Simulation summary

When orthorhombic AgAlS2 (silver aluminum sulfide) in Pmn2_1, No. 31 is calculated with HSE06 hybrid DFT, the computed minimum direct energy gap is 1.44 eV, the crystal density is 3.79 g/cm^3 and the energy relative to the most stable decomposition products is 167 meV atom⁻¹. Experiment gives AgAlS2 (I-42d) a band gap of 3.13 eV (single crystal, room-temperature gap). Experiment gives AgAlS2 (chalcopyrite, I-42d) a density of 3.94 g/cm³. When K4Ca4Mo2S9 in P-1 is calculated with r2SCAN meta-GGA, the atomic volume is 25.9 Å^3/atom. We ran GGA-PBE on orthorhombic Co5CeAs3 in Cmcm, No. 63 and found that its magnetization M is 0.02 μB per atom. When orthorhombic Be2MgO3 in Pca2_1, No. 29 is calculated with r2SCAN meta-GGA, the magnetization M is 0.00 μB per atom. When Sr2FeMoO6 in P21/c is calculated with r2SCAN+U, the crystal density is 5.69 g/cm^3 and the energy relative to the most stable decomposition products is -9 meV atom⁻¹. Measurements on Sr2FeMoO6 (double perovskite, P4/mmm) find a density of 5714 kg/m³. When tetragonal Pa2Pb2Ba3O12 in P4/mmm, No. 123 is calculated with r2SCAN meta-GGA, the magnetization M is 0.00 μB per atom. When hexagonal CdBa3N in P6_3/mmc, No. 194 is calculated with r2SCAN meta-GGA, the atomic volume is 36.9 Å^3/atom. When orthorhombic OsLa3 in Pnma, No. 62 is calculated with r2SCAN meta-GGA, the crystal density is 8.04 g/cm^3, the E_coh is 5.14 eV/atom and the electronic density of states at the Fermi level N(EF) is 1.11 per eV per atom. When ScNbNi2Si2 in Pmn21 is calculated with HSE06 hybrid DFT, the computed VBM–CBM gap is 0.00 eV. When monoclinic CsSi2BO6 in Pm, No. 6 is calculated with r2SCAN meta-GGA, the crystal density is 3.49 g/cm^3, the energy relative to the most stable decomposition products is 102 meV atom⁻¹ and the E_coh is 6.08 eV/atom. We ran r2SCAN meta-GGA on tetragonal InY2Ge2 in P4/mbm, No. 127 and found that its atomic volume is 22.8 Å^3/atom. We ran GGA-PBE on cubic KCrS2 (potassium chromium disulfide) in Fd-3m, No. 227 and found that its magnetization M is 0.75 μB per atom. When triclinic Ba3Sn2O8H2 in P1, No. 1 is calculated with r2SCAN+rVV10, the heat of formation is -2.32 eV/atom. When orthorhombic AlPt2Sc2 in Immm, No. 71 is calculated with r2SCAN meta-GGA, the heat of formation is -1.20 eV/atom. When cubic TlAg2Tm in Fm-3m, No. 225 is calculated with r2SCAN meta-GGA (remark: 4f moments left out), the magnetization M is 0.00 μB per atom. We ran r2SCAN+rVV10 on monoclinic Sn3AgSbTe5 in Cm, No. 8 and found that its atomic volume is 30.2 Å^3/atom.